Calculated properties

crystal & symmetry & system & measured & theory & remark & result \\
\hline
MnFe & P$\bar{6}$m2, no. 187 & - & - & HSE06 & - & calculated band gap 0.00 eV \\
Mg$_2$HgZnS$_4$ & P3m1, no. 156 & neutral interstitial F atom (F$_{\mathrm{i}}$), 32-atom simulation cell & - & PBEsol & doubtful: the moment doesn't fit the electron count, so bands are partly filled on this k-mesh & net spin moment of the cell 0.542 μB; largest spin moment on one atom 0.078 μB \\
BaGaSbF & P4/nmm, no. 129 & (100) surface, 7.2 Å thick film & - & r2SCAN & - & mean distance to the nearest neighbour 2.653 Å; distance between the film's outermost nuclei 5.176 Å; shortest distance between two atoms 2.560 Å \\
BaSn$_2$O$_3$ & Cmcm, no. 63 & - & - & SCAN & - & mean electron effective mass 0.23 electron masses \\
HfTi$_4$C$_2$N$_3$ & I4mm, no. 107 & (110) surface, 4.3 Å thick film & - & HSE06 & - & calculated band gap 0.00 eV \\
Ti3TaNb & C2/m & (110) surface, 6.4 Å film & - & PBEsol & - & density of states within about 0.2 eV of the Fermi level 1.608 states/eV per atom \\
Co$_3$Ni$_2$ZnSi$_9$ & C2, no. 5 & middle dopant pair & - & r2SCAN & - & lattice constant a 5.351 Å; lattice constant b 26.86 Å; lattice constant c 5.353 Å; shortest distance between the two Zn atoms 3.778 Å \\
FePt$_4$Pd$_4$ & I4/mmm, no. 139 & (110) surface, 11.6 Å thick film & - & r2SCAN & - & surface energy 1.78 J/m² \\
Hf$_2$Ta$_2$C$_3$ & R3m, no. 160 & neutral Ta-site vacancy (VTa) (3-fold site), pure-element reservoirs, 28-atom supercell & - & PET-OMat-S (machine-learned potential) & - & formation energy 3.87 eV \\
Ni2PtF8 & C2/m & (100) surface, 9.2 Å film & - & PBEsol & not the ground state & net magnetic moment 0.36 μB per atom \\
Pb2CdS3 & Imm2 & (100) surface, 10.6 Å film & - & HSE06 & - & calculated band gap 0.76 eV \\
SiGe & P1 & neutral Si-on-Ge antisite (site 4 of 7), 28-atom cell, Si-rich & - & r2SCAN & - & formation energy 0.03 eV \\
PdAu$_3$Cu$_2$In$_3$ & P$\bar{6}$2m, no. 189 & - & - & PBEsol & - & density of states within about 0.4 eV of the Fermi level 0.315 states/eV per atom \\
Sr$_2$CN$_2$F$_2$ & P$\bar{3}$m1, no. 164 & (11$\bar{2}$0) surface, 6.0 Å thick film & - & PBEsol & - & electron affinity 1.19 eV \\
Pt9ZnIn2 & P4/mmm & neutral In-on-Pt antisite (site 3 of 4), 24-atom cell & - & PBEsol & - & density of states within about 0.4 eV of the Fermi level 0.581 states/eV per atom \\
ordered ScSe$_{0.2}$S$_{0.8}$ & R$\bar{3}$m, no. 166 & Cl on the Se site (ClSe), 1 out of 4 & - & PBEsol & - & density of states within about 0.4 eV of the Fermi level 0.541 states/eV per atom \\
V$_2$Pt$_3$ & I4/mmm, no. 139 & (110) surface, 7.6 Å thick film & - & PBEsol & - & work function 5.00 eV \\
La3GaO & P4/mmm & neutral H interstitial, 25-atom cell, from the pure elements & - & PBEsol & - & formation energy -0.52 eV \\
HfTaS2Se2 & Cm & sheet, 1 layer & - & rVV10 & doubtful & work function 5.00 eV \\
AlB2-type CrB2 & P6/mmm & - & ordered moment 0.5 μB (hexagonal C32 (AlB2-type), single crystal, for Cr, neutron scattering) & r2SCAN & - & density of states within about 0.4 eV of the Fermi level 0.396 states/eV per atom; spin polarisation near the Fermi level 63.10 %; largest spin moment on one atom 1.975 μB \\
BaZrIr & P4/nmm, no. 129 & (100) surface, 11.7 Å thick film & - & optB88-vdW & - & work function 2.92 eV \\
FeNi$_4$ & C2/m, no. 12 & (100) surface, 10.7 Å thick film & FeNi4 (Fm-3m): work function 5 eV & PBEsol & - & work function 4.95 eV \\
Ti4GaC2As & P-6m2 & - & - & PBEsol & without LO-TO splitting & highest zone-center phonon frequency 641 cm⁻¹ \\
HT-TiPtGe & - & (010) surface, 7.7 Å thick film & - & PET-MAD-S 1.6 (machine-learned potential) & - & surface energy 2.06 J/m² \\